Computed values

With GW (G0W0 from r²SCAN), we obtain for chalcopyrite ZnGeSb2 in I-42d (start: r²SCAN) a calculated Eg of 0.69 eV.

With HSE06 hybrid DFT, we obtain for Nd2NCl3 in Pbcn (remark: 4f levels left out) a calculated Eg of 4.47 eV.

Calculations on CaIn in I4/mmm with r²SCAN+rVV10 yield a calculated Eg of 0.00 eV.

Calculations on TlBiTe2 (thallium bismuth ditelluride) in R-3m with r2SCAN meta-GGA yield a calculated Eg of 0.66 eV.

With G0W0 with spin-orbit coupling, we obtain for GaSiTe in R-3m a calculated Eg of 1.38 eV.

With r2SCAN meta-GGA, we obtain for Ba5Ga5Sb in P-6m2 a calculated Eg of 0.00 eV.

With HSE06 hybrid DFT, we obtain for SrLa8Sc7O24 in P-1 a calculated Eg of 0.55 eV.

Calculations on Ca6ZrS8 in Fm-3m with HSE06 hybrid DFT yield a calculated Eg of 3.07 eV.

Calculations on Si29C3 in I-43m (no spin) with B3LYP yield a calculated Eg of 1.20 eV.

With r2SCAN meta-GGA, we obtain for Ba3Ti3O8 in Cmcm a calculated Eg of 0.00 eV.

Calculations on beta-NaFeO2-type magnesium silicon nitride with evGW0 yield a calculated Eg of 6.51 eV. As measured, it has a band gap of 5.6 eV (wurtzite-type superstructure, orthorhombic, powder, X-ray absorption and emission spectroscopy).

Calculations on Ca2CdTe3 in Pnma with HSE06 hybrid DFT yield a calculated Eg of 2.32 eV.

Calculations on hexagonal Bi2Ge2Te5 in P-3m1 with HSE06 hybrid DFT yield a calculated Eg of 1.03 eV.

With HSE06 hybrid DFT, we obtain for NaSr7Ag8(AsO4)8 in Cm a calculated Eg of 0.70 eV.

With HSE06 hybrid DFT, we obtain for Ag2HgGeSe4 in I-42m a calculated Eg of 0.51 eV.

With HSE06 hybrid DFT, we obtain for Sr2ZnWO6 in P21/c a calculated Eg of 4.72 eV.

Calculations on Ag3Hg2In3Te8 in P-4 with G0W0 with spin-orbit coupling yield a calculated Eg of 0.39 eV.

Calculations on Tl24PbHg7Br40 in I-4m2 with HSEsol yield a calculated Eg of 2.64 eV.

Calculations on AgCuZnSiTe4 in I-4 with r2SCAN meta-GGA yield a calculated Eg of 0.44 eV.

Calculations on cubic ruthenium ditelluride with r²SCAN+rVV10 yield a calculated Eg of 0.25 eV. Experiment gives it a band gap of 0.39 eV (single crystal, optical absorption).

With HSE06 hybrid DFT, we obtain for CrTi7S24 in Cm a calculated Eg of 1.15 eV.

With r2SCAN meta-GGA, we obtain for ZrMn3Pd12 in P4/mmm a calculated Eg of 0.00 eV.

Calculations on Zr3TiN in C2/m with DFT (PBEsol) yield a calculated Eg of 0.00 eV.

With r²SCAN+rVV10, we obtain for LiGa2AsSe2 in I-4m2 a calculated Eg of 1.36 eV.

With r2SCAN meta-GGA, we obtain for ScTiCN in R3m a calculated Eg of 0.00 eV.

With r2SCAN meta-GGA, we obtain for Ra2Mg16Ga in R3m a calculated Eg of 0.00 eV.

Calculations on TiNb3O6 in R-3 with HSE06 hybrid DFT yield a calculated Eg of 1.36 eV.

With HSE06 hybrid DFT, we obtain for Pr2C2I in C2/c (remark: 4f levels left out) a calculated Eg of 0.00 eV.

Calculations on Bi2In4Se9 in P2_1/m with DD-RSH-CAM with spin-orbit coupling yield a calculated Eg of 1.69 eV.

With HSE06 hybrid DFT, we obtain for RuBe7Ge8As16 in P1 a calculated Eg of 0.54 eV.

Calculations on Mg3Mn4Si4 in Immm with r2SCAN meta-GGA yield a calculated Eg of 0.00 eV.

With r²SCAN+U, we obtain for PtCrSbO6 in P4_2nm a calculated Eg of 1.54 eV.